Benchmark for Pr(NO3)3·6H2O (P-1)

Formation energy
- calculated, r2SCAN+rVV10: -1.091 eV/atom
- experiment: -731.05 kcal/mol for Pr(NO3)3(H2O)6, or -1.0226 eV/atom (formation enthalpy, single crystal, 298 K)
- experiment: -3080 kJ/mol for Pr(NO3)3(H2O)6, or -1.0297 eV/atom (formation enthalpy, hexahydrate)

Volume
- calculated, r2SCAN+rVV10: 9.66 Å³/atom
- experiment: 10.11 Å³/atom (100 K, diffraction)